Calculations on the (110) surface of TiNbGe2Si2 [F222] (8.5 Å film) with rev-vdW-DF2 yield a computed band gap of 0.00 eV. With hybrid DFT (HSE06), we obtain for orthorhombic perovskite NbKO₃ (-1% biaxial strain in the (100) plane) a computed widest gap near the Fermi level of 3.150 eV and a computed gap between filled and empty levels of 3.150 eV. With PBEsol+D3(BJ), we obtain for the tetragonal SnO₂ (1 0 0) surface [I4/m] (thickness t = 5.3 Å) (remark: doubtful: it includes the strain energy of another functional's geometry) a surface energy of 1.09 J/m². Calculations on the trigonal In₃Ni₂ (0001) surface [P-3m1] (thickness t = 21.1 Å) with MACE-MPA-0 (machine-learned potential) yield a surface energy of 0.89 J/m². Calculations on a neutral Pt vacancy (V(Pt)) in trigonal PtK₂C₂ [P-3m1] (30-site supercell) with DFT (r2SCAN) yield a mean outward shift of the defect site's first shell of neighbours of -0.001 Å and a largest shift of a host atom of 0.100 Å. With PET-OMat-S (machine-learned potential), we obtain for NiAs-type CrSb [P63/mmc] a volume of 20.5 Å³ per atom. Experimentally, CrSb (P63/mmc) has a volume of 19.88 Å³/atom (diffraction). With PET-OMAD-S (machine-learned potential), we obtain for the monoclinic ordered Zr₀.₅Ti₀.₅Si (0 1 0) surface [P2₁/m] (thickness t = 5.6 Å) a surface energy of 2.02 J/m². With DFT (LDA), we obtain for a 2D sheet of monoclinic ordered SnS₀.₅Se₁.₅ [Pc] (1L) (remark: doubtful: it includes the strain energy of another functional's geometry) a formation energy of -0.32 eV per atom. With DFT (r2SCAN), we obtain for the tetragonal InAgS₂ (1 1 0) surface (thickness t = 8.4 Å) a surface energy of 0.44 J/m². Calculations on the tetragonal CdKSb (1 0 0) surface [P4/nmm] (thickness t = 9.6 Å) with RPBE yield an electron affinity of 2.38 eV. With PET-MAD-S 1.6 (machine-learned potential), we obtain for the (100) surface of RhGe [Pnma] (5.7 Å film) a surface energy of 2.05 J/m². Calculations on the (11-20) surface of In2AlAs2Sb [P3m1] (6.5 Å film) with DFT (PBEsol) yield a mean distance to the nearest neighbour of 2.575 Å, a distance between the film's outermost nuclei of 4.908 Å and a shortest distance between two atoms of 2.426 Å. Calculations on hexagonal ordered CsMgBr₁.₅I₁.₅ [P-6m2] with DFT (PBEsol) yield a mean electronic relative permittivity of 3.458, a long-wavelength refractive index (mean over directions) of 1.860 and a birefringence (extraordinary less ordinary index) of 0.000. With DFT (PBE), we obtain for a slab cut parallel to the (001) plane of TiSi₂ (roughly 8 angstroms thick) a work function of 3.71 eV. Calculations on O incorporated on the N sublattice (O(N)) (next to 6 In) in cubic In₃YN₄ [Pm-3m] (1 out of 16) with DFT (r2SCAN) yield a density of states within about 0.4 eV of the Fermi level of 0.051 states/eV per atom. With revPBE, we obtain for the (11-20) surface of ilmenite CdSnO3 [R-3] (11.0 Å film) an electron affinity of 5.26 eV.